1. CrRbSe2O8 [P-3, trigonal], on the lattice of RbCrS2O8: LC-ωPBE net spin moment 0.25 Bohr magnetons per atom
2. ordered Ta0.5Nb0.5Zn3 [P4/mmm, tetragonal]: r2SCAN+rVV10 DOS near E_F (about ±0.2 eV) 0.317 states/eV per atom
3. Ti2HfS6 [C2/m, monoclinic]: HSE12s calculated min. direct gap 1.138 eV
4. PdGeS2Se [C2/m], +1.5% biaxial strain in the (010) plane: MN12-SX calculated min. direct gap 2.053 eV
5. rhombohedral BN, at 6 GPa: B3LYP calculated band gap E_g 5.58 eV; vs measured: BN (3-layer polytype, R3m) at ambient pressure: optical gap 5.95 eV (8 K, micro-photoluminescence)
6. ordered PuAs0.75P0.25 [Pm-3m, cubic], +1% biaxial strain in the (001) plane: MGGAC net spin moment 2.46 Bohr magnetons per atom
7. OsMoTa2 [Fm-3m, cubic]: rSCAN DOS near E_F (about ±0.2 eV) 0.236 states/eV per atom, average Fermi velocity 5.264 10⁵ m/s
8. Cs2LiVI6 [P-3m1], +1% uniaxial strain along [0001]: DFT-HSE06 net spin moment 0.20 Bohr magnetons per atom
9. C6H16O14 [P-1], at 1 GPa: evGW0@r2SCAN calculated band gap E_g 8.26 eV
10. NbRh4Al5 [P4/mmm]: PET-OMAD-S (machine-learned potential) (remark: without LO-TO splitting) highest-frequency Γ mode without LO–TO splitting 386 cm-1
11. In2B2As3Sb [Fmm2, orthorhombic]: DFT-r2SCAN largest B–ligand distance in the first coordination shell 2.372 angstrom
12. orthorhombic PdSn: DFT-r2SCAN DOS near E_F (about ±0.2 eV) 0.234 states/eV per atom
13. δ-TaN [Fm-3m, cubic]: DFT (LDA) average volume per atom 10.2 Å³ per atom; vs measured: TaN (P6/mmm): volume 11.31 Å³/atom (diffraction)
14. ordered PbMgS0.5Se1.5 [P3m1, trigonal]: DFT-r2SCAN m_e* 0.47 mₑ
15. AlBa2GeP [P21/m, monoclinic]: DFT-PBEsol (remark: doubtful: the gap is so narrow that the bands may be crossed or inverted) calculated min. direct gap 0.249 eV
16. SiCl4 [I-43m, cubic], at 1 GPa: GW (G0W0 from HSE06) calculated min. direct gap 9.986 eV